Simulation summary

1. rutile (TiO2): GW (G₀W₀@r2SCAN) computed band gap 3.4 eV; vs experiment: band gap = 3.05 eV (rutile)
2. TiTaSbO6 in #9: r2SCANh computed band gap 3.5 eV